With MS2, we obtain for a free-standing 2D crystal of NiS3Sb (remark: doubtful: a missing or small moment may come from starting with too little spin, or none) a theoretical VBM–CBM gap of 0.49 eV.

With DFT-PBEsol, we obtain for RhCu [Pmma] (+2.4% uniaxial strain along [010], other dimensions held) a theoretical VBM–CBM gap of 0.00 eV.

With HSE06@PBE, we obtain for cubic GeOs [P2_13] (biaxially strained by +1.6% in the (111) plane) a theoretical VBM–CBM gap of 0.77 eV.

With DFT-PBE, we obtain for 2H-CSi [P6_3mc] (biaxially strained by -2% in the (11-20) plane) a theoretical VBM–CBM gap of 2.22 eV. Measurements on unstrained CSi (2H, P63mc) find a band gap of 3.3 eV.

Calculations on tetragonal MgO6Sb2 [P4_2/mnm] with hybrid DFT (HSE06) yield a theoretical VBM–CBM gap of 3.14 eV. Experiment gives it an optical gap of 4.3 eV (powder, optical).

With HSE06@PBE, we obtain for cubic F6MgZr (external pressure of 5 GPa) a theoretical VBM–CBM gap of 9.68 eV.

Calculations on cubic O3SrTi with LAK yield a theoretical VBM–CBM gap of 2.40 eV. Experimentally, O3SrTi (Pm-3m) has a band gap of 3.3 eV (cubic perovskite, indirect, approximate).

Calculations on ZrSnTe4 [I-4] with r2SCAN+rVV10 yield a theoretical VBM–CBM gap of 0.30 eV.

Calculations on tetragonal GeHfO8SiZr [I-4] (biaxially strained by +1.6% in the (001) plane) with HSE06@PBE yield a theoretical VBM–CBM gap of 5.95 eV.

With GW (G₀W₀@PBE), we obtain for cubic Al4P3Sb [P-43m] (uniaxially strained by +2% along [001], zero transverse strain) a theoretical VBM–CBM gap of 1.16 eV.

Calculations on NbNO [I41md] with PBE0@PBE yield a theoretical VBM–CBM gap of 3.03 eV. As measured, NbNO (P21/c) has a band gap of 2.1 eV (film).

With DFT (r2SCAN), we obtain for rhombohedral SiSn [R3m] a theoretical VBM–CBM gap of 0.62 eV.

With GLLB-SC, we obtain for CdI2-type Se2Sn (uniaxial strain ε = -0.75% along [1-100]) a theoretical VBM–CBM gap of 0.84 eV. Experimentally, unstrained Se2Sn (P-3m1) has a band gap of 1.0 eV.

With DFT (LDA), we obtain for orthorhombic HfTe5 [Cmcm] (biaxially strained by +2% in the (010) plane) a theoretical VBM–CBM gap of 0.00 eV. When unstrained HfTe5 (Cmcm) is measured, the band gap is 0.02 eV (single crystal, Arrhenius fit of resistance).

Calculations on In4YSc3N8 [P3m1] (-3% biaxial strain in the (11-20) plane) with LAK yield a theoretical VBM–CBM gap of 1.35 eV.

With DFT (LDA), we obtain for ZnWO4 [P2/c] (-0.75% uniaxial strain along [100]) a theoretical VBM–CBM gap of 2.78 eV.

Calculations on NaBiO3 [R3c] (started as R3c) with GW (G₀W₀@PBEsol) yield a theoretical VBM–CBM gap of 1.24 eV. Experiment gives NaBiO3 (R-3) a band gap of 2.6 eV.

Calculations on tetragonal AlCa2O6Ta [P4/mmm] with vdW-DF-cx yield a theoretical VBM–CBM gap of 1.53 eV.

Calculations on rhombohedral Hf8O13 [R-3] (biaxially strained by +1.6% in the (10-10) plane) with PBE0@PBE yield a theoretical VBM–CBM gap of 2.05 eV.

Calculations on monoclinic PdRuSi2 [P2_1] with hybrid DFT (HSE06) (remark: doubtful: the step to a band edge, which was taken from another method's bands, may not hold here) yield a theoretical VBM–CBM gap of 0.00 eV.

With PBE+D3, we obtain for monoclinic Ag2CO3 [C2/m] (in the Na2CO3 lattice) a theoretical VBM–CBM gap of 0.64 eV. In the lab, unstrained Ag2CO3 (monoclinic, P21/m) shows a band gap of 2.5 eV.

Calculations on Mg2SnGeO6 [R3] (at 2 GPa) with PBE0@PBE yield a theoretical VBM–CBM gap of 5.77 eV.

Calculations on monoclinic Ge3O8Pb5 [Cm] with DFT (LDA) yield a theoretical VBM–CBM gap of 0.74 eV.

With DFT-PBE, we obtain for rhombohedral CoOPtSe [R3m] (biaxially strained by -2.4% in the (10-10) plane) a theoretical VBM–CBM gap of 0.00 eV.